Simulation summary

Q: What does MACE-MPA-0 (machine-learned potential) give for Hf3ZrMoWN6 [R3] (+2.4% isotropic strain within the (0001) plane)?
A: The volume is 11.9 Å³/atom.

Task: estimate the GGA-PBEsol result for SnGeN2 [Ima2] (+1.5% isotropic strain within the (001) plane).
Answer: volume 14.1 Å³/atom

Task: estimate the r²SCAN result for cristobalite-type aluminium phosphate [I-4].
Answer: volume 15.4 Å³/atom
In the lab, AlPO4 (P3121) shows a volume of 12.89 Å³/atom (diffraction).

Task: estimate the PBE+U result for Cs2RbCo2F9 [P63/mmc].
Answer: volume 18.5 Å³/atom

Q: What does GGA-PBE give for 2H-gallium phosphide?
A: The volume is 21.3 Å³/atom.
Experimentally, GaP (F-43m) has a volume of 20.24 Å³/atom (diffraction).

Task: estimate the PET-OMat-S (machine-learned potential) result for Rh6GeSi [P4/mmm].
Answer: volume 13.9 Å³/atom

Task: estimate the SevenNet-l3i5+D3(BJ) (machine-learned potential) result for LAO [I4/mcm].
Answer: volume 10.9 Å³/atom
Experiment gives LaAlO3 (Pm-3m) a volume of 11.08 Å³/atom (diffraction).

Task: estimate the PET-OMat-S (machine-learned potential) result for Cd2Zn2TeSe3 [Fmm2].
Answer: volume 28.1 Å³/atom

Q: What does r²SCAN give for cubic Ag2O [Pn-3m]?
A: The volume is 17.9 Å³/atom.
Experiment gives Ag2O (Pn-3m) a volume of 17.98 Å³/atom (diffraction).

Q: What does PBE+D3(BJ) give for AuAlSe2 [Pmn21]?
A: The volume is 23.3 Å³/atom.

Task: estimate the GGA-PBEsol result for ScVSiGe [Pmc21] (-0.8% isotropic strain within the (100) plane).
Answer: volume 15.5 Å³/atom

Q: What does MACE-MPA-0 (machine-learned potential) give for Si5C3Ge2 [I-4m2] (under 4.5 GPa) (remark: doubtful: it relaxed to a cell whose proportions differ from the given one's by over 8%)?
A: The volume is 13.6 Å³/atom.